formula  space group  case  method  remark  result  measured
trirutile MgSb2O6  -  -  HSE03  -  calculated band gap 2.86 eV  band gap = 4.05 eV (powder, UV-vis diffuse reflectance)
ordered Si0.5Ge0.5  P-6m2  N substitutional on Ge, under +0.8% of biaxial strain in the (0001) plane, 1 in 18  DFT-PBE  doubtful  net spin moment of the cell 0.408 μB; largest spin moment on one atom 0.097 μB  -
ordered GeS0.5Se0.5  Pmn2_1  neutral Ge antisite on the Se site, 32-atom cell  DFT-r2SCAN  -  calculated widest gap near the Fermi level 0.285 eV; calculated gap between filled and empty levels 0.160 eV  undoped GeS0.5Se0.5 (alloy, Pnma): band gap = 1.28 eV (optical absorption)
CuAu-ordered AgInSe2  -  -  DFT-PBEsol  -  shear modulus (Hill average) 14.22 GPa; Young's modulus (Hill average) 39.24 GPa; elastic constant C11 77.94 GPa; elastic constant C12 35.68 GPa; elastic constant C13 48.68 GPa; elastic constant C33 67.85 GPa  -
TiNbCo4  F-43m  Hf substitutional on Nb, 1 in 4  optB88-vdW  -  density of states within about 0.4 eV of the Fermi level 1.433 states/eV per atom  -
GaBP2  R3m  neutral P antisite on the Ga site, 28-atom cell  HSE06@PBE  -  calculated widest gap near the Fermi level 0.745 eV; calculated gap between filled and empty levels 0.725 eV  -
ZrNb2(010)  Fmmm  19.7 Å film  revPBE  -  density of states at the Fermi level 1.549 states/eV per atom  -
WSSe  P-3m1  -  PET-OMat-S (machine-learned potential)  doubtful: it includes the strain energy of another functional's geometry  energy of formation -0.65 eV/atom  -
IrCo2  P-3m1  neutral vacancy on the Co sublattice, 27-atom cell  DFT-PBEsol  not the ground state  mean outward shift of the defect site's first shell of neighbours 0.000 Å; largest shift of a host atom 0.038 Å  -
Al4P3As  Pm  Ge substituting for Al (site 5 of 8), 6.25% Ge  DFT-PBEsol  -  lattice constant a 9.536 Å; lattice constant b 3.931 Å; lattice constant c 9.553 Å; mean distance from the doped site to its 4 nearest neighbours 2.420 Å; change in volume per atom -0.039 %  -
ordered GaTe0.5Se0.5  P-3m1  sheet, 2 layers  PBE+D3(BJ)  -  cleavage energy 0.28 J/m2  -
Ga2AlPAs2  Cm  -  SCAN  -  hole mass (harmonic mean over directions) 0.196 m_e  -